N5 Nb4 V1 (space group P-6m2, hexagonal) by PET-OMat-S (machine-learned potential) → formation energy from the elements -1.12 eV/atom
Cu2 O4 Si1 (space group I-42m, tetragonal) by SCAN (remark: doubtful: it includes the strain energy of another functional's geometry) → formation energy from the elements -1.60 eV/atom
B2 CoGa (space group Pm-3m, cubic) by DFT (PBE) → formation energy from the elements -0.25 eV/atom [expt.: formation enthalpy = -71 kJ/mol, or -0.37 eV/atom (B2)]
ScInN2 (space group C2/m) by r2SCAN+rVV10 (remark: doubtful: it includes the strain energy of another functional's geometry) → formation energy from the elements -1.11 eV/atom
Ca2 O5 Zn3 (space group R3m, rhombohedral) by PBEsol+D3(BJ) (remark: doubtful: it includes the strain energy of another functional's geometry) → formation energy from the elements -1.97 eV/atom
Cr1 Sn8 Y2 (space group P4/mmm, tetragonal) by DFT (PBE) → formation energy from the elements -0.25 eV/atom
Cu1 Ge1 Sb2 Te5 (space group P3m1, trigonal) by vdW-DF-C09 (remark: doubtful: it includes the strain energy of another functional's geometry) → formation energy from the elements -0.05 eV/atom
Co3 Hf1 P2 (space group P6/mmm, hexagonal) by DFT (PBE) → formation energy from the elements -0.69 eV/atom
Ca4 Ga1 Sb1 (space group R-3m, rhombohedral) by optB88-vdW (remark: doubtful: it includes the strain energy of another functional's geometry) → formation energy from the elements -0.66 eV/atom
Hf1 O9 Sr3 Ti2 (space group P4/mmm, tetragonal) by revTPSS (remark: doubtful: it includes the strain energy of another functional's geometry) → formation energy from the elements -3.24 eV/atom
MoMnB2 (space group I41md) by DFT (r2SCAN) (remark: doubtful: it includes the strain energy of another functional's geometry) → formation energy from the elements -0.47 eV/atom
ordered In0.75Ga0.25Se (space group I-42m, tetragonal) by DFT (LDA) (remark: doubtful: it includes the strain energy of another functional's geometry) → formation energy from the elements -0.42 eV/atom
PZO (space group Pnma, orthorhombic) by AM05 (remark: doubtful: it includes the strain energy of another functional's geometry) → formation energy from the elements -2.54 eV/atom
Cu1 Li1 O1 (space group Cmcm, orthorhombic) by DFT (PBEsol) → formation energy from the elements -1.10 eV/atom [expt.: Cu1 Li1 O1 (I4/mmm): formation enthalpy = -391.9 kJ/mol, or -1.354 eV/atom (powder, 298 K, oxide melt drop solution calorimetry)]
Al1 Ga2 N3 (space group P3m1, trigonal), ordered P3m1 structure with 33% unlike-atom pairs by PW91 (remark: doubtful: it includes the strain energy of another functional's geometry) → formation energy from the elements -0.71 eV/atom
Ag1 Se6 Ti3 (space group P-3m1, trigonal) by DFT (LDA) → formation energy from the elements -1.02 eV/atom
Rb2K2PCl (space group R-3m) by DFT (PBE) → formation energy from the elements -0.73 eV/atom
Al1 Ga2 N4 Sb1 (space group P-42m, tetragonal) by revPBE → formation energy from the elements -0.12 eV/atom
Co1 Pd3 (space group P4/mmm, tetragonal) by rSCAN (remark: doubtful: it includes the strain energy of another functional's geometry) → formation energy from the elements 0.04 eV/atom
In1 S4 Sb1 Tl2 (space group P-42c, tetragonal) by PET-OMAD-S (machine-learned potential) → formation energy from the elements -0.21 eV/atom
tritungsten carbide (space group Pnma, orthorhombic) by WC (remark: doubtful: it includes the strain energy of another functional's geometry) → formation energy from the elements 0.09 eV/atom
Ge2 Pb1 Si7 (space group R3m, rhombohedral) by revPBE (remark: doubtful: it includes the strain energy of another functional's geometry) → formation energy from the elements 0.17 eV/atom
F6 Fe1 Li1 Pb1 (space group P-31c, trigonal) by PBE+U → formation energy from the elements -2.83 eV/atom
lutetium scandate (space group I4/mcm, tetragonal) by DFT (PBEsol) (remark: doubtful: it includes the strain energy of another functional's geometry) → formation energy from the elements -3.46 eV/atom
NbCoNiSi2 (space group I-4m2) by DFT (PBE) (remark: doubtful: it includes the strain energy of another functional's geometry) → formation energy from the elements -0.52 eV/atom
PbB2SnO6 (space group R-3) by DFT (PBE) → formation energy from the elements -1.86 eV/atom
As1 Cd3 P1 (space group Cmme, orthorhombic) by DFT (PBEsol) → formation energy from the elements 0.14 eV/atom
B3 Ga1 N2 Sb2 (space group Pmm2, orthorhombic) by LDA+SOC (remark: doubtful: it includes the strain energy of another functional's geometry) → formation energy from the elements 0.45 eV/atom
ordered AgAl0.5In0.5Te2 (space group I-4, tetragonal) by PET-MAD-S 1.6 (machine-learned potential) → formation energy from the elements -0.41 eV/atom
Ti3VSi2Ge2 (space group Pmmm) by DFT (LDA) → formation energy from the elements -0.48 eV/atom
C1 N1 Ta1 W1 (space group P3m1, trigonal) by SevenNet-0 (machine-learned potential) → formation energy from the elements -0.29 eV/atom
ordered Bi2Se0.5S0.5 (space group P3m1, trigonal) by PET-OMAD-S (machine-learned potential) (remark: doubtful: it includes the strain energy of another functional's geometry) → formation energy from the elements -0.18 eV/atom